Ba₃Bi₂O₈ [R3̄m], (112̄0) face
functional: HSE06, as a correction to r2SCAN
remark: the crystal distorts in a learned potential
electron affinity χ calculated with HSE06: 4.38 eV
HSE06 ionization potential of the most stable surface: 7.44 eV

Mo₂O₃ [R3̄c], (0001) face, on: cation
functional: r2SCAN+U
energy change upon CO adsorption on a metal or metalloid ion: -0.63 eV
energy change upon H₂O adsorption on a metal or metalloid ion: -0.89 eV
adsorption energy difference (CO minus H₂O) at a metal or metalloid cation site: 0.26 eV

ZrGaAl2 [I4/mmm]
functional: r²SCAN
net spin moment: 0.00 μB/atom

RbCd2Cl5 [Cmcm]
functional: r2SCAN+rVV10
ΔEf: -1.65 eV/atom

MgZnTe₂ [P4̄m2]
functional: r2SCAN+rVV10
calculated VBM–CBM gap: 2.11 eV

As₁₆S₁₇ [P1], Ti substituting for As
functional: the study of a defect (r2SCAN+rVV10, against HSE06's band edges)
E_f(defect) at EF = (EV + EC)/2 for the most favorable chemical potentials: 1.62 eV

Hf₃ZrO [R3], (0001) face, slab: large
functional: BEEF-vdW, on RPBE's structures
adsorption energy ΔE_ads of CO calculated with the BEEF-vdW functional: -2.75 eV

In3PS3 [P3m1]
functional: r2SCAN+rVV10
bulk modulus K: 50 GPa

Sc₅Se₄S [I4/m]
functional: r2SCAN+rVV10
bulk modulus K: 90 GPa

SrMg₇Al₁₆Ge₈N₃₂ [I4̄2m]
functional: r2SCANh
calculated fundamental gap including spin–orbit effects: 4.25 eV
calculated density: 4.00 g/cm3
energy above the lowest-energy combination of other phases: 80 meV/atom

Ca₁₆SnGe₁₅N₃₂ [I4̄]
functional: r2SCANh
mean atomic volume: 13.2 Å³ per atom

Fe₂Al₃ [I4/mmm]
functional: GGA-PBEsol
remark: the magnetic order is undecided
net spin moment: 0.05 μB/atom

Be₂AlO₂N [Cmc2₁]
functional: HSE
calculated VBM–CBM gap: 7.00 eV

BiS2 [C2/m]
functional: rev-vdW-DF2
net spin moment: 0.00 μB/atom

CsSc3Te4 [P-3m1]
functional: r²SCAN
calculated density: 5.20 g/cm3
energy above the lowest-energy combination of other phases: 4 meV/atom
crystal binding energy relative to isolated atoms: 4.13 eV/atom
density of states at the Fermi energy: 0.35 per eV per atom

Ti₃TaN₂ [Cmcm], (010) face
functional: r²SCAN
γ_surf: 2.68 J/m^2

Fe2CrGe [Fm-3m], (331) surface
functional: r²SCAN
γ_surf: 1.89 J/m^2

Sc₃PbS [Cmcm]
functional: r²SCAN
rigidity modulus: 39 GPa
E: 100 GPa

CaNbB₄ [P6/mmm]
functional: GGA-PBEsol
net spin moment: 0.00 μB/atom

Mn₂RuSi [F4̄3m]
functional: r²SCAN
largest local moment: 3.38 Bohr magnetons
volume magnetization μ0M: 0.00 T
absolute DOS spin polarization at EF: 0.00 %
energy of the lowest non-ferromagnetic order relative to the ferromagnetic state: -168 meV per magnetic atom

ZrS₃ [P2₁/m], neutral S vacancy, S-rich conditions
functional: HSE06+D3
E_f: 0.92 eV

CoTeO₄ [P2₁/c]
functional: r²SCAN
largest local moment: 2.57 Bohr magnetons
volume magnetization μ0M: 0.00 T
energy of the lowest non-ferromagnetic order relative to the ferromagnetic state: -24 meV per magnetic atom

C15 CaNi₂
functional: r2SCAN, Reuss's bound at 300 K
BR (300 K, r2SCAN): 93.7 GPa

Zn₂TiO₄ [C2/m]
functional: HSE
mean atomic volume: 11.6 Å³ per atom
experiment: Zn2TiO4 (P4322): volume = 10.81 Å³/atom (diffraction)